Within r²SCAN, Nb4AlC3 (P63/mmc) is found to have an a-axis length of 3.142 Å and a lattice parameter c of 24.278 Å. Experiment gives Nb4AlC3 (P63/mmc) a = 3.13, c = 24.12 Å. tetragonal manganomanganic oxide (I41/amd) was studied in vdW-DF3-opt2, under hydrostatic pressure, where its B0 equals 128 GPa. When Mn3O4 (I41/amd) is measured, the bulk modulus is 137.4 GPa. Within OFR2, Heusler GaTiNi2 is found to have an a-axis length of 5.816 Å. In experiments on it, a = 5.88 Å (diffraction). kesterite-type copper zinc tin sulphide was studied in vdW-DF3-opt2, where its a-axis length equals 5.428 Å and its lattice parameter c equals 10.851 Å. Experiment gives it a = 5.419, c = 10.854 Å (powder, stoichiometric, cooled at 1 K/h). Within AM05, uvarovite garnet Cr2Ca3Si3O12 (remark: in its own antiferromagnetic order) is found to have a net spin moment of 0.0 μ_B/atom. Cr23C6 (Fm-3m) was studied in optB88-vdW, where its formation energy equals -0.1 eV per atom. Experiment gives Cr23C6 (Fm-3m) a formation enthalpy of -87.2 kcal/mol (298 K). Within PBE, tetragonal barium copper sulfide fluoride (P4/nmm) is found to have an average volume per atom of 19 Å³/atom. cubic calcium zirconium trioxide (Pm-3m) was studied in r²SCAN, where its E_coh equals 6.64 eV per atom. NaCl-type samarium(II) sulfide (valence configuration includes 4f) was studied in BLYP, where its spin magnetic moment μS on the samarium atom equals 5.69 Bohr magnetons. Within MS2, cubic PdSc (Pm-3m) is found to have a formation energy of -0.9 eV per atom. Experiment gives it a formation enthalpy of -178 kJ/mol (give or take 0.023, by direct synthesis calorimetry). Within r2SCANh, fluorite europous fluoride is found to have an orientation-averaged shear modulus G of 33.8 GPa, a polycrystalline Young's modulus E of 88.4 GPa, an effective isotropic Poisson ratio of 0.308, a stiffness matrix element C11 of 125 GPa, a stiffness matrix element C12 of 52.7 GPa and a stiffness matrix element C13 of 52.7 GPa. Experiment gives it a shear modulus of 30.81 GPa (fluorite, 300 K, Hill average, ultrasonic pulse), a Poisson's ratio of 0.294 (fluorite, single crystal, 300 K, Hill average of single-crystal constants, ultrasonic pulse), a C11 of 121.6 GPa (fluorite, single crystal, 77 K, ultrasonic) and a C12 of 50.1 GPa (fluorite, single crystal, 77 K, ultrasonic). Within optB88-vdW, orthorhombic CZSiS (Pmn21) is found to have an average volume per atom of 18 Å³/atom. Measurements on Cu2ZnSiS4 (Pmn21) find a volume of 18.26 Å³/atom (296 K, diffraction). Zn2In2S5 (R3m) was studied in r2SCAN+D3, where its average volume per atom equals 22 Å³/atom. As measured, it has a volume of 22.00 Å³/atom (diffraction). Within MS2, BaV2O6·H2O (P212121) is found to have a B0 of 33 GPa. rhombohedral potassium metaborate (R-3c) was studied in revPBE+D3, where its average volume per atom equals 15 Å³/atom. As measured, KBO2 (R-3c) has a volume of 14.37 Å³/atom (diffraction). Within PBE0, monoclinic Na2Zn3Se4O12 (C2/c) is found to have a calculated minimum vertical gap between the valence and conduction bands of 6.08 eV. rock-salt rubidium chloride was studied in PBE, where its orientation-averaged shear modulus G equals 7.67 GPa, its polycrystalline Young's modulus E equals 19.5 GPa, its effective isotropic Poisson ratio equals 0.271, its stiffness matrix element C11 equals 31.8 GPa, its stiffness matrix element C12 equals 5.4 GPa and its stiffness matrix element C13 equals 5.4 GPa. As measured, RbCl (Fm-3m) has a shear modulus of 7.8 GPa, a Young's modulus of 21 GPa (cubic, polycrystal, 293 K), a Poisson's ratio of 0.299 (rock salt, 298 K, Hill average from single-crystal stiffnesses, ultrasonic pulse), a C11 of 36.46 GPa (295 K) and a C12 of 6.12 GPa (cubic, single crystal, 300 K). Within revPBE+D3, calcite calcium carbonate (R-3c) (remark: of the electrons alone, at long wavelengths) is found to have an optical refractive index of 1.65 and a birefringence δ of 0.190. In experiments on it, the refractive index is 1.63 (powder, filler pigment) and the size of the birefringence is 0.172 (chalk pigment). Within OFR2, tetragonal PbTl4Te3 (I4/mcm) is found to have a calculated minimum vertical gap between the valence and conduction bands of 0.24 eV. In experiments on it, the band gap is 0.19 eV (tetragonal, single crystal, ellipsometry / UV-vis diffuse reflectance). Within r2SCAN0, Pb3BiV3O12 (Cc) is found to have an a-axis length of 10.761 Å, a b-axis length of 15.214 Å, a lattice parameter c of 9.309 Å and an interaxial angle β of 125.29 deg. cubic Al2Ca3Si3O12 (Ia-3d) was studied in PBE, where its εs equals 10. Measurements on it find a static permittivity of 7.6 (grossularite garnet). corundum-type Nb2Mg4O9 was studied in PBEsol, where its formation energy equals -2.8 eV per atom. Experimentally, it has a formation enthalpy of -4424 kJ/mol, or -3.057 eV/atom (powder, DSC heat of reaction of MgO with Nb2O5). LiFePO4 (Pnma) was studied in vdW-DF-cx, where its a-axis length equals 10.232 Å, its b-axis length equals 5.997 Å and its lattice parameter c equals 4.689 Å. Experiment gives it a = 10.336, b = 6.006, c = 4.693 Å (293 K, diffraction, on the paper's own axes). orthorhombic antimony selenide iodide (Pnma) was studied in SCAN, where its average volume per atom equals 33 Å³/atom. Experiment gives it a volume of 31.15 Å³/atom (diffraction).